Formula, Space group, Case, observed, Method, Remark, Result
Na4ZnCdS4, I222, -, -, B3LYP, -, calculated band gap 3.48 eV
trigonal Te, P3121, "(0001) surface, 6.0 Å film", Te (P3121): electron affinity = 4.6 eV, PBEsol, -, electron affinity 4.86 eV
cubic KNaTaNbO6, No. 216, -, -, PBEsol, -, calculated band gap 1.87 eV
triclinic Sn3GeS6Se2, No. 1, -, -, PBEsol, -, mean electronic relative permittivity 6.422; long-wavelength refractive index (mean over directions) 2.534
orthorhombic SnSi2HfO8, No. 47, -, -, PBEsol, -, hole mass (harmonic mean over directions) 1.500 m_e
rhombohedral K3Au3Sb2 (potassium gold antimonide), No. 166, "neutral missing Sb atom, 32-atom cell, from the pure elements", -, PBE+D3(BJ), doubtful: it includes the strain energy of another functional's geometry, defect formation energy 1.97 eV
Hf4CN3, R-3m, "(11-20) surface, 4.8 Å film", -, r²SCAN, doubtful: it includes the strain energy of another functional's geometry, surface energy 3.37 J/m²
InGa3Se4, Cm, "sheet, 2 layers", -, rev-vdW-DF2, -, hole mass (harmonic mean over directions) 2.056 m_e
CaAl2Si2, P-3m1, "(11-20) surface, 8.3 Å film", -, PBE, -, electron affinity 3.48 eV
TiO2, P3121, -, "TiO2 (P42/mnm): volume = 10.39 Å³/atom (300 K, diffraction)", PBE+U, -, volume 17.6 Å³ per atom
tetragonal Ce2BiO2 (cerium bismuth oxide), No. 139, "(101) slab, 3.8 Å film", -, PBEsol, -, spin polarisation near the Fermi level 92.34 %; largest spin moment on one atom 0.567 μB
rhombohedral ScTaC2 (scandium tantalum carbide), No. 166, "(11-20) slab, 4.8 Å film", -, PBEsol, -, mean distance to the nearest neighbour 2.156 Å; distance between the film's outermost nuclei 3.151 Å; shortest distance between two atoms 2.106 Å